pyrite-type magnesium peroxide | r2SCAN+rVV10 | bulk modulus B0 146 GPa
indium oxyfluoride (InOF) (No. 59) | optB86b-vdW | magnetic moment per atom 0.00 Bohr magnetons per atom
TiO2 (C2/m) | r2SCAN+U | volume 11.0 Å3/atom; vs experiment: TiO2 (P42/mnm): volume = 10.39 Å³/atom (diffraction)
Sc₂Co₃Si(101̄2) (No. 194) | RPBE | adsorption energy of intact N₂ (RPBE) -0.90 eV
Ca2CrTiO6 (P21/c) | r2SCAN+U | density ρ 4.23 g/cm^3 | E_compound − E_competing phases 23 meV per atom
CsMg₄Ga₅Te₁₂ (No. 1) | the study of doping limits (r2SCAN, against HSE06's band edges) | p-type dopability limit above the valence band edge 1.06 eV | n-type doping limit below the CBM 0.67 eV | min(n-type doping limit below CBM, p-type doping limit above VBM) 0.67 eV
Ag₂HgSnS₄ (No. 82) | r2SCAN+rVV10 | bulk modulus B0 59 GPa
Sr3Ge2Sb4 (P21/c) | HSE06 | calculated lowest direct bandgap 0.95 eV
CsSc16N16 (P-42m) | r2SCAN | density ρ 4.03 g/cm^3 | E_compound − E_competing phases 91 meV per atom | cohesive energy (E_coh) 6.32 eV/atom | density of states at the Fermi energy 0.08 per eV per atom
CdSnN2 (Pna21) | r2SCAN+rVV10 | density ρ 6.95 g/cm^3 | E_compound − E_competing phases 75 meV per atom | cohesive energy (E_coh) 3.52 eV/atom
PtSbAs (No. 62) | r2SCAN | density ρ 9.68 g/cm^3 | cohesive energy (E_coh) 4.12 eV/atom | density of states at the Fermi energy 0.18 per eV per atom
LaOs₂B₂ (No. 139) | r2SCAN+rVV10 | magnetic moment per atom 0.00 Bohr magnetons per atom
Mo₂B₉P₁₃ (No. 160) | r2SCAN | ΔHf -0.47 eV/atom
Pt2In3 (P-3m1), (01-11) surface | r2SCAN | surface formation energy 0.87 J m⁻²
Ca₄Pt (No. 139) | r2SCAN | magnetic moment per atom 0.00 Bohr magnetons per atom
CuMg23Cd7GaO32 (P1), (110) surface | r2SCAN (remark: may be polar) | surface formation energy 1.30 J m⁻²
TiGe₂O₆ (No. 136) | HSE06 | calculated lowest direct bandgap 3.28 eV
parawollastonite (calcium metasilicate) (No. 14), (001) slab | r2SCAN | surface formation energy 0.78 J m⁻²
Li2Cu2SiTe3Se (Pmn21) | r2SCAN | volume 23.2 Å3/atom
BiO2 (C2/c) | r2SCAN+D4 | density ρ 9.47 g/cm^3 | E_compound − E_competing phases -10 meV per atom
NaMgSb(001) (No. 129) | r2SCAN+rVV10 | surface formation energy 0.32 J m⁻²
GeSb₇ (No. 6) | r2SCAN | density ρ 6.26 g/cm^3 | E_compound − E_competing phases 54 meV per atom | cohesive energy (E_coh) 2.66 eV/atom | density of states at the Fermi energy 0.25 per eV per atom
Ba₁₄Ag₁₃ZnSiSb₁₃ (No. 174) | HSEsol | magnetic moment per atom 0.00 Bohr magnetons per atom
Y₂PaRu(010) (No. 62) | r2SCAN | adsorption energy of intact CH₄ (r²SCAN) -0.14 eV